First-principles data

Crystal; Symmetry; System; Method; Remark; Result; experiment
ZrO2; Pca21; N substituting for O (3-fold site), 1 in 16; SevenNet-0 (machine-learned potential); -; ΔE_sub 5.1 eV; -
LiGd3Ag4; Im-3m; -; GGA-PBEsol; -; "mass per unit volume 8.489 g/cm³; mean nearest-neighbour (NN) spacing 3.069 Å; lattice parameter a 7.088 Å; mean Gd–neighbor distance (8 nearest neighbors) 3.069 Å; mean Li–neighbor distance (8 nearest neighbors) 3.069 Å"; -
ThCu2Si2; I4/mmm; neutral Cu-on-Si antisite, 25-atom cell; r2SCAN+D3(BJ); -; DOS near EF (about ±0.4 eV) 0.267 states/eV per atom; -
AlSb; F-43m; -; PBE+D3; -; mean atomic volume 30 A^3/atom; volume 28.86 Å³/atom (diffraction)
ordered Rb0.5Na0.5F; P4/mmm; -; SevenNet-l3i5 (machine-learned potential); doubtful: the cell and its end members may not have kept one structure; E_mix (ref. NaF and RbF, both Fm-3m) 139.7 meV atom⁻¹; -
La2Sb; I4/mmm; As_Sb, sublattice concentration 1/10; DFT-LDA; -; "lattice parameter a 4.502 Å; c lattice constant 17.86 Å; average distance from the impurity site to the 9 nearest atoms 3.211 Å; ΔV_atom/V_atom -1.260 %"; -
LaYO3; P3m1; (11-20) surface, 5.7 Å film; PBE0@PBE; -; theoretical band-gap energy 4.6 eV; -
ZrTi3Nb2N6; P4/mmm; C_N (next to 6 Ti), doped with 16.7% carbon; SCAN; -; DOS near EF (about ±0.4 eV) 0.385 states/eV per atom; -
FeCoPtNi; P4mm; -; DFT-LDA; -; bulk modulus 255 GPa; -
PdNiSi2(100) slab; Pmn2_1; 11.9 Å thick film; r²SCAN; -; surface energy γ 1.6 J/m^2; -
ordered Sc0.8In0.2N; R-3m; neutral In_Sc (site 2 of 2), pure-element reservoirs, 30-atom supercell; rev-vdW-DF2; doubtful: it includes the strain energy of another functional's geometry; defect formation energy 4.8 eV; -
WC-type NbN(11-20) slab; -; 8.8 Å thick film; GGA-PBE; -; E_vac − EF 4.1 eV; NbN (phase not stated): work function 3.92 eV
HfTaNbTiO8; Cmm2; -; GGA-PBE; -; "mass per unit volume 7.245 g/cm³; mean nearest-neighbour (NN) spacing 2.029 Å; lattice parameter a 6.801 Å; lattice constant b 6.810 Å; c lattice constant 6.217 Å; mean Nb–neighbor distance (6 nearest neighbors) 2.058 Å"; -
TaSi2; P3_112; neutral V_Si, 27-atom supercell; GGA-PBE; -; DOS near EF (about ±0.4 eV) 0.308 states/eV per atom; -
galena (PbS); Fm-3m; neutral S_i, supercell of 32 atoms, under sulfur-rich conditions; r²SCAN; doubtful: it includes the strain energy of another functional's geometry; defect formation energy 2.4 eV; -
rock-salt ScN; Fm-3m; (110) surface, 9.6 Å film; GGA-PBE; -; "mean nearest-neighbour (NN) spacing 2.124 Å; extent of the slab's atomic coordinates along the surface normal 7.761 Å; minimum atomic pair distance r_min 2.099 Å"; -